Calculated properties

crystal & space group & case & method & remark & ΔH_f [eV per atom] & measured \\
\hline
V2Fe2O3F9 & P1 & - & PBE+U & - & -2.61 & - \\
yttrium aluminum gallium nitride Y2AlGaN4 & Pm & - & SevenNet-l3i5 (machine-learned potential) & - & -1.11 & - \\
nickel mercury phosphide Ni2Hg3P10 & R3m & - & DFT (PBE) & - & -0.03 & - \\
hexagonal WC & P-6m2 & - & DFT (PBEsol) & - & -0.24 & formation enthalpy = -40.1 kJ/mol (at 298 K, by combustion calorimetry) \\
In4TeSeS2 & P3m1 & - & PET-MAD-S 1.6+D3(BJ) (machine-learned potential) & - & -0.63 & - \\
silver aluminum sulfide AgAlS2 & Pm & - & DFT (PBEsol) & - & -0.33 & - \\
In3Al3P3Sb2As & P1 & - & PBE+D4 & doubtful: it includes the strain energy of another functional's geometry & -0.24 & - \\
lithium aluminum nickel oxide Li3Al2NiO6 & C2/m & - & MS2 & doubtful: it includes the strain energy of another functional's geometry & -2.35 & - \\
SrNbO2S & P4/mmm & - & DFT-LDA & - & -2.60 & - \\
Pd6GeSi2 & P-6 & - & MS2 & doubtful: it includes the strain energy of another functional's geometry & -0.62 & - \\
AlB5N6 & P-6m2 & - & PET-OMat-S+D3(BJ) (machine-learned potential) & - & -0.80 & - \\
copper indium sulfide CuInS2 & P3m1 & - & MS2 & doubtful: it includes the strain energy of another functional's geometry & -0.40 & CuInS2 (I-42d): formation enthalpy = -221.7 kJ/mol, or -0.5744 eV/atom \\
Zr3Si3N8 & C2 & - & WC & doubtful: it includes the strain energy of another functional's geometry & -1.23 & - \\
indium aluminum oxide InAlO3 & R3c & - & DFT (PBE) & - & -2.19 & - \\
Ni-Au-Sn compound Ni2AuSn & Fm-3m & - & DFT (PBE) & - & -0.10 & - \\
magnesium cadmium zinc sulfide Mg2CdZnS4 & P4/mmm & - & RPBE & doubtful: it includes the strain energy of another functional's geometry & -0.84 & - \\
Y-Cd-Sn compound YCdSn2 & Amm2 & - & LAK & doubtful: it includes the strain energy of another functional's geometry & -0.14 & - \\
Mn2SeTe & C222 & - & DFT-LDA & doubtful: it includes the strain energy of another functional's geometry & -0.12 & - \\
Ca5V4NiO15 & P-3m1 & - & PBE+U & - & -2.67 & - \\
sillimanite (Al2SiO5) & - & - & r2SCAN+D3(BJ) & doubtful: it includes the strain energy of another functional's geometry & -3.28 & formation enthalpy = -2587.8 kJ/mol, or -3.3525 eV/atom (sillimanite, 298 K) \\
Mn-Cu-Al compound MnCuAl2 & P4/mmm & - & r2SCAN meta-GGA & doubtful: it includes the strain energy of another functional's geometry & -0.28 & - \\
GeZnO2 & P3m1 & - & r2SCAN meta-GGA & - & -1.11 & - \\
SnTa2S4Se2 & - & ultrathin sheet & DFT (PBE) & doubtful: it includes the strain energy of another functional's geometry & -0.72 & - \\
niobium titanium silicide NbTi3Si4 & Pmmm & - & DFT (PBE) & doubtful: it includes the strain energy of another functional's geometry & -0.49 & - \\